Computed values

α-AlNaO2 was studied in SevenNet-l3i5 (machine-learned potential), where its bulk modulus equals 141 GPa.
H4PF (space group P63mc) was studied in DFT (PBEsol), where its bulk modulus equals 3 GPa.
Ge3C5 (space group P-43m) was studied in PET-OMAD-S (machine-learned potential), where its bulk modulus equals 220 GPa.
Within r2SCAN meta-GGA, wurtzite SiGe (space group P63mc) is found to have a bulk modulus of 86 GPa.
Within DFT (PBEsol), HfTa2C3 (space group I4/mmm) is found to have a bulk modulus of 312 GPa.
Within DFT (PBE), cubic perovskite BiKO3 is found to have a bulk modulus of 83 GPa.
AlGaInP3 (space group P3m1) was studied in DFT (PBEsol), where its bulk modulus equals 78 GPa.
Within DFT (PBEsol), W is found to have a bulk modulus of 326 GPa. As measured, W (Im-3m) has a bulk modulus of 308 GPa (bcc, earlier compression experiment).
TiMoN2 (space group P3m1) was studied in PET-OMat-S (machine-learned potential), where its bulk modulus equals 214 GPa.
CoMg2 (space group P6222) was studied in MACE-MPA-0 (machine-learned potential), where its bulk modulus equals 65 GPa.
Within PBEsol+D3, Te-I is found to have a bulk modulus of 49 GPa. When it is measured, the bulk modulus is 23 GPa (298 K, isothermal).
Within r2SCAN meta-GGA, gamma AlTi is found to have a bulk modulus of 122 GPa. Measurements on AlTi (γ, P4/mmm) find a bulk modulus of 110 GPa (298 K).